DFT results

With DFT-PBE, we obtain for beta-N$_4$Si$_3$ a C$_{44}$ of 99.67 GPa. Experimentally, N4Si3 (P63/m) has a C44 of 106 GPa (β, ceramic, single-crystal constants from X-ray elastic constants via Kröner model, pressureless sintered, X-ray diffraction sin²ψ).
With DFT-PBEsol, we obtain for the (010) surface of GeNi$_2$Si (space group Pmc2$_1$, orthorhombic) (11.3 Å thick film) a density of electronic states g(E) within roughly 0.2 eV on either side of the Fermi level of 0.515 states/eV per atom.
Calculations on Ru3IrO8 (space group R-3) with DFT-PBE (remark: doubtful: the average over energy may be far from the value at the Fermi level itself, and can even change the other way) yield a density of electronic states g(E) within roughly 0.4 eV on either side of the Fermi level of 0.510 states/eV per atom.
With DFT-PBEsol, we obtain for the (11$\bar{2}$0) surface of Ge$_3$SiSn$_2$ (space group P3m1, trigonal) (4.2 Å thick hydrogen-passivated film) a theoretical E$_{gap}$ of 1.7 eV.
Calculations on Hf$_2$O$_8$SnZr (space group Immm, orthorhombic) with DFT-PBE yield an electron band mass of 0.52 m_e.
Calculations on Cd$_5$Mg$_2$O$_8$Zn (space group Cm, monoclinic) with r2SCAN+rVV10 yield an electron band mass of 0.18 m_e.
With GFN1-xTB (tight binding), we obtain for bct Si (space group I4/mmm, tetragonal) a volume per atom of 23 Å^3/atom. Experimentally, Si (Fd-3m) has a volume of 20.02 Å³/atom (diffraction).
With DFT-PBE, we obtain for As substituting for Se in marcasite-type FeSe2 (space group Pnnm) (1 in 16) a length of lattice vector a of 4.833 Å, a lattice constant b of 5.790 Å, a cell parameter along the c axis of 3.572 Å, an average distance from the dopant site to its 4 nearest neighbors of 2.404 Å and a lattice volume change on a per-atom basis of -0.031 %.
With DFT-PBEsol, we obtain for Nb3HfO8 (space group Immm) a density of electronic states g(E) within roughly 0.4 eV on either side of the Fermi level of 0.305 states/eV per atom.
Calculations on the point defect V$_{Ti}^{0}$ (site 1 of 2) in BaO$_6$SrTi$_2$ (space group R3m, rhombohedral) (30-atom supercell, elemental reference states) with DFT-PBE yield a ΔE$_f$ of 14.3 eV.
Calculations on the point defect Cl$_{Se}$ (site 3 of 3) in SSeTi (space group P3m1, trigonal) (site fraction 1/12) with optB88-vdW (remark: doubtful: it includes the strain energy of another functional's geometry) yield an energy of substitution of -1.2 eV.
Calculations on the (010) surface of AlAs$_3$Ga$_3$Sb (space group Cm, monoclinic) (4.1 Å thick film) with vdW-DF yield an electron affinity χ of 3.5 eV.
Calculations on the (110) surface of TiCrN2 (space group P4/mmm) (6.2 Å film) with DFT-PBE yield a work function Φ of 3.3 eV.
With DFT-PBE, we obtain for C$_2$N$_3$Nb$_2$W$_3$ (space group P3m1, trigonal) (remark: doubtful: it includes the strain energy of another functional's geometry) a ΔE$_f$ of -0.5 eV per atom.
With DFT-PBE, we obtain for corundum-type O$_3$V$_2$ (space group R$\bar{3}$c, rhombohedral) a ΔE$_f$ of -2.3 eV per atom. When O3V2 (R-3c) is measured, the formation enthalpy is -1213 kJ/mol (298 K).
Calculations on the point defect V$_{Co}^{0}$ in Co$_2$CrSi (space group Fm$\bar{3}$m, cubic) (32-atom supercell, elemental reference states) with rSCAN (remark: doubtful: it includes the strain energy of another functional's geometry) yield a ΔE$_f$ of 1.1 eV.
With MACE-MPA-0 (machine-learned potential), we obtain for a neutral Te vacancy (site 2 of 2) in Cd3Se2Te (space group P3m1) (36-atom cell, from the pure elements) a ΔE$_f$ of 2.4 eV.
With DFT-r2SCAN, we obtain for BaGeH$_2$O$_4$ (space group I$\bar{4}$2d, tetragonal) a length of lattice vector a of 7.588 Å, a cell parameter along the c axis of 7.055 Å, a density of 4.513 g cm⁻³, an average nearest-neighbor distance of 1.473 Å and a Ba–neighbour distance averaged over the 8 closest atoms of 2.800 Å.
With WC, we obtain for the (111) surface of fcc Co (10.0 Å thick film) (remark: doubtful: it includes the strain energy of another functional's geometry) a surface energy per unit area of 2.4 J/m². Experimentally, Co (Fm-3m) has a mean surface energy of 1.95 J/m² (solid at melting point).
Calculations on the (100) surface of LiO$_2$Ti (space group I4$_1$/amd, tetragonal) (10.2 Å thick film) with DFT-PBE yield a surface energy per unit area of 0.9 J/m².
With MS2, we obtain for the point defect Fe$_{V}$ in F$_6$KNaV (space group F$\bar{4}$3m, cubic) (site fraction 1/4) (remark: doubtful: it includes the strain energy of another functional's geometry) an energy of substitution of 4.7 eV.
Calculations on the point defect N$_{O}$ (site 2 of 3) in O$_8$PtRu$_3$ (space group Cmmm, orthorhombic) (dopant: N, 3.12%) with DFT-PBEsol (remark: doubtful: the average over energy may be far from the value at the Fermi level itself, and can even change the other way) yield a density of electronic states g(E) within roughly 0.4 eV on either side of the Fermi level of 0.518 states/eV per atom.
With PBE+D3, we obtain for N$_2$SiZn (space group P3m1, trigonal) a theoretical E$_{gap}$ of 0.8 eV.
With PET-MAD-S 1.6 (machine-learned potential), we obtain for AsLiSe$_2$ (space group C2/m, monoclinic) a volume per atom of 22 Å^3/atom. As measured, AsLiSe2 (Cc) has a volume of 21.74 Å³/atom (100 K, diffraction).